When MgScCuSn (F$\bar{4}$3m, No. 216) is calculated with BLYP, the cell volume per atom is 20.3 Å^3/atom.
When K3SbTe3 (R3m) is calculated with PBEsol, the cell volume per atom is 37.8 Å^3/atom. When K3SbTe3 (P213) is measured, the volume is 40.09 Å³/atom (diffraction).
We ran LDA on VZn$_{2}$ (P6/mmm, No. 191) (remark: not the ground state; doubtful) and found that its cell volume per atom is 13.0 Å^3/atom.
We ran TM on V$_{2}$Ta (P$\bar{3}$m1, No. 164) and found that its cell volume per atom is 14.9 Å^3/atom. Experimentally, V2Ta (Fd-3m) has a volume of 15.29 Å³/atom (diffraction).
We ran HSE06 on ScRh$_{2}$Ge$_{2}$ (I4/mmm, No. 139) and found that its cell volume per atom is 16.5 Å^3/atom.
We ran PBEsol on AlZn$_{3}$ (R$\bar{3}$m, No. 166) (under biaxial strain of +1.5% in the (0001) plane) and found that its cell volume per atom is 15.0 Å^3/atom.
When Nb$_{4}$RuAlN$_{2}$ (P$\bar{6}$m2, No. 187) is calculated with PET-MAD-S 1.6 (machine-learned potential), the cell volume per atom is 13.8 Å^3/atom.
When SrCa$_{2}$F$_{6}$ (P$\bar{3}$1m, No. 162) (under biaxial strain of +1.6% in the (0001) plane) is calculated with HISS, the cell volume per atom is 17.0 Å^3/atom.
We ran PET-MAD-S 1.6 (machine-learned potential) on InBSb$_{2}$ (P$\bar{4}$m2, No. 115) (ε_[001] = +1.6%, uniaxial) and found that its cell volume per atom is 25.7 Å^3/atom.
When arsenopyrite FeAsS (external pressure of 3 GPa) is calculated with PBEsol, the cell volume per atom is 13.6 Å^3/atom. As measured, FeAsS (P21/c) at ambient pressure has a volume of 14.62 Å³/atom (diffraction).
When hcp Al is calculated with WC, the cell volume per atom is 16.4 Å^3/atom. In experiments on Al (Fm-3m), the volume is 16.60 Å³/atom (diffraction).
We ran CHGNet 0.3.0 (machine-learned potential) on NbVF$_{6}$ (I4/mmm, No. 139) and found that its cell volume per atom is 17.1 Å^3/atom.
We ran r2SCAN+SOC on Cs$_{3}$RbCu$_{2}$P$_{2}$ (Pm, No. 6) and found that its cell volume per atom is 32.2 Å^3/atom.
When ordered Mg$_{0.25}$Cd$_{0.75}$Te (I$\bar{4}$2m, No. 121) is calculated with PBEsol, the cell volume per atom is 34.0 Å^3/atom.
We ran HSE06 on AgAlO$_{2}$ (I$\bar{4}$2d, No. 122) and found that its cell volume per atom is 12.7 Å^3/atom. As measured, AgAlO2 (P63/mmc) has a volume of 11.09 Å³/atom (diffraction).
We ran r2SCAN on CSi$_{3}$ (P3m1, No. 156) and found that its cell volume per atom is 14.7 Å^3/atom.
We ran HSE06 on Hf$_{4}$AgCu (P4/mmm, No. 123) and found that its cell volume per atom is 19.9 Å^3/atom.
When Mo3Si2 (P4/mbm) is calculated with PET-MAD-S 1.6 (machine-learned potential), the cell volume per atom is 14.2 Å^3/atom.
When SrFeRhP$_{2}$ (I$\bar{4}$m2, No. 119) is calculated with optPBE-vdW, the cell volume per atom is 17.9 Å^3/atom.
We ran PET-MAD-S 1.6 (machine-learned potential) on NaCaAt3 (P63/mmc) and found that its cell volume per atom is 48.1 Å^3/atom.
We ran TM on BaMgAl (I4/mmm, No. 139) (ε_[110] = +2%, uniaxial) and found that its cell volume per atom is 31.1 Å^3/atom.
We ran r2SCAN on KNaAg2Se2 (P-3m1) and found that its cell volume per atom is 24.5 Å^3/atom.
When Sr$_{3}$GeO (Imma, No. 74) is calculated with MACE-MPA-0+D3(BJ) (machine-learned potential), the cell volume per atom is 24.9 Å^3/atom. In experiments on Sr3GeO (Pnma), the volume is 25.73 Å³/atom (diffraction).
We ran PBEsol on AgCuSn (Cc) and found that its cell volume per atom is 17.2 Å^3/atom.